| crystal | space group | case | theory | volume [Å³ per atom] | experiment |
|---|---|---|---|---|---|
| wurtzite ZnS | P63mc | +2% biaxial strain in the (0001) plane | GGA-PBEsol | 20 | unstrained ZnS (P63mc): volume = 19.81 Å³/atom (diffraction) |
| CaMg3O4 | Pm-3m | - | PET-OMAD-S (machine-learned potential) | 11 | - |
| tetragonal perovskite PbTiO3 | - | at 5 GPa | LDA | 12 | PbTiO3 (P4mm) at ambient pressure: volume = 12.66 Å³/atom (90 K, diffraction) |
| AlB2-type ZrB2 | P6/mmm | at 5 GPa | r²SCAN | 10 | ZrB2 (P6/mmm) at ambient pressure: volume = 10.18 Å³/atom (diffraction) |
| fluorite-type CoSi2 | Fm-3m | at 4 GPa | GGA-PBEsol | 12 | CoSi2 (Fm-3m) at ambient pressure: volume = 12.87 Å³/atom (diffraction) |
| MgZn2O3 | I-4m2 | +1% biaxial strain in the (100) plane | GGA-PBEsol | 12 | - |
| ZnTe | F-43m | at 1 GPa | PBE+U | 29 | ZnTe (F-43m) at ambient pressure: volume = 28.08 Å³/atom (diffraction) |
| TiW3 | P4/mmm | - | EAM (force field) | 16 | - |
| ZnO | F-43m | at 6 GPa | PET-OMAD-S (machine-learned potential) | 11 | ZnO (P63mc) at ambient pressure: volume = 11.80 Å³/atom (diffraction) |
| AlB2-type NbB2 | P6/mmm | at 4 GPa | PET-OMAD-S (machine-learned potential) | 9 | - |
| zinc-blende InSb | - | - | GGA-PBEsol | 35 | volume = 33.85 Å³/atom (diffraction) |
| vacancy-ordered double perovskite Cs2WCl6 | Fm-3m | - | GGA-PBEsol | 29 | volume = 29.87 Å³/atom (293 K, diffraction) |